First-principles data

[HSE] Tl2MgF4 (space group I4/mmm): computed band gap = 4.7 eV
[r2SCAN+rVV10] CsAlSbI7 (space group P3m1, no. 156): formation energy from the elements = -0.8 eV per atom
[HSE] HgBr2 (space group Cmc21, no. 36): computed direct gap E_g^dir = 3.49 eV; vs observed: band gap = 3.6 eV (diffuse reflectance)
[r²SCAN] ScRu2 (space group Fd-3m, no. 227) (remark: the magnetic order is undecided): magnetization M = 0.1 μB/atom